Calculations on InNbO4 [Pnc2] (+2.4% biaxial strain in the (001) plane) with r²SCAN+D3(BJ) yield a cell volume per atom of 12 A^3/atom. In the lab, unstrained InNbO4 (P2/c) shows a volume of 11.96 Å³/atom (diffraction).

With PET-MAD-S 1.6 (machine-learned potential), we obtain for Pb3Si4 [R-3m] an elastic constant C44 of 23.84 GPa, a Hill-averaged Poisson ratio of 0.291, an isotropic aggregate V_P of 3.838 km/s, a transverse wave speed c_T in a polycrystalline solid of 2.082 km/s and a Debye temperature from elastic constants of 225.7 K.

With HSE06, we obtain for Ba4N2FCl [R-3m] a Debye temperature from elastic constants of 231.3 K.

With LDA, we obtain for Rb2Sc2F4BrCl3 [I4mm] a ΔH_mix relative to RbScF2Cl2 (P4/mmm) and RbScF2Br2 (P4/mmm) of 2.220 meV per atom.

Calculations on Al6N5P [P31m] with PET-OMAD-S (machine-learned potential) yield an elastic constant C44 of 86.01 GPa, a Hill-averaged Poisson ratio of 0.265, an isotropic aggregate V_P of 9.691 km/s, a transverse wave speed c_T in a polycrystalline solid of 5.480 km/s and a Debye temperature from elastic constants of 798.4 K.

Calculations on ordered Al0.5In0.5OCl [Pmm2] with LDA yield an electron effective mass m* of 0.39 m_e.

Calculations on CdHfO3 [Cmcm] with r²SCAN+D3(BJ) yield a cell volume per atom of 12 A^3/atom.

With PET-OMat-S (machine-learned potential), we obtain for Ba2Ni3 [P-3m1] a minimum optical phonon frequency ω_min at the Γ point (imaginary modes negative) of 28.73 cm^-1.